Calculated properties

formula, space group, case, functional, remark, result, measured
Ca7Cu8NiO16, Amm2, (100) surface, r2SCAN, may be polar, surface energy 1.21 J/m2, -
Bi8Rh5, C2/m, -, r2SCAN+rVV10, -, bulk modulus 65 GPa, -
Y3RbS4, R-3m, (01-18) facet, r2SCAN+rVV10, -, work function 2.19 eV, -
AgHIF, Cmc21, -, r2SCAN+rVV10, -, formation energy -0.95 eV/atom, -
β′-NiLiPO4, -, -, r2SCAN+U+rVV10, -, bulk modulus 139 GPa, "NiLiPO4 (Pnma): bulk modulus = 94 GPa (powder, synchrotron XRD in a diamond anvil cell to 39.7 GPa)"
Co8CuCa11Ge12O48, C2, -, r2SCAN+U, -, net magnetic moment 0.00 μB/atom, -
CuMgHgInTe4, I-4, interstitial H, "the study of a defect (r2SCAN, against HSE06's band edges)", -, "defect's formation energy in mid-gap, under the growth that favours it 1.59 eV", -
Sr9Ge2S8, P2, -, HSE06, -, computed band gap 1.68 eV, -
Sn4Co7Zr4, R3m, -, r2SCAN, the magnetic order is undecided, largest atomic moment 1.33 μB; magnetisation 0.00 T; size of the spin polarisation at Fermi level 0.00 %; lead of parallel spins over the best other order -4 meV per magnetic atom, -
Ti2TaIn2C2, R-3m, "(0001) surface, slab: large", r2SCAN, -, adsorption energy of H by r2SCAN 0.14 eV, -
ThZn8Cu16Ge7S32, P-42m, -, B3LYP, -, density 4.24 g/cm³; energy above competing phases 29 meV/atom, -
Zn2Cd2MgSe5, I-4m2, -, r2SCAN+rVV10, -, volume 25.4 Å³/atom, -
ThP2O7, P-1, -, HSEsol, -, net magnetic moment 0.00 μB/atom, -
RuTa4, I4/m, -, r2SCAN, -, net magnetic moment 0.00 μB/atom, -
NiCo9Fe5Si5, Imm2, (010) facet, r2SCAN, "on the FeCo2Si side of (010), O next to Fe, H to Co and Fe", barrier to splitting adsorbed H2O in r2SCAN 0.68 eV; barrier to splitting gaseous H2O in r2SCAN 0.14 eV; transition-state energy for splitting H2O in r2SCAN 0.14 eV, -
NiTbP, P63/mmc, "(10-13) facet, non-spin-polarized", r2SCAN, -, work function 3.00 eV, -
Li2CdGeSe4, I-42m, -, r2SCAN+rVV10, -, formation energy -0.87 eV/atom, -
CsKAgNbS4, Fdd2, -, r2SCAN+rVV10, -, mean electron effective mass 2.42 m_e, -
InZr7Hf2C8Sb, P3m1, -, r2SCAN, -, bulk modulus 178 GPa, -
MgV2B6, R-3m, -, r2SCAN, -, volume 8.1 Å³/atom, -
SnCaF6, P-31c, (10-10) facet, "band alignment (HSE06, as a correction to r2SCAN+rVV10)", -, limiting barrier from silicon by HSE06 1.15 eV; barrier for holes from silicon by HSE06 at the most stable face 5.79 eV; barrier for electrons from silicon by HSE06 at the most stable face 1.15 eV, -
Zr9N10, P63/mmc, -, r2SCAN, -, density 6.88 g/cm³; energy above competing phases 67 meV/atom; cohesive energy 7.05 eV/atom; states at Fermi level 0.20 per eV per atom, -
VHgAgO4, P21/c, (100) facet, r2SCAN, perhaps lowered by a distortion, surface energy 0.53 J/m2, -
La3C12As2, P-3m1, -, r2SCAN+D4, -, shear modulus 58 GPa; Young's modulus 149 GPa, -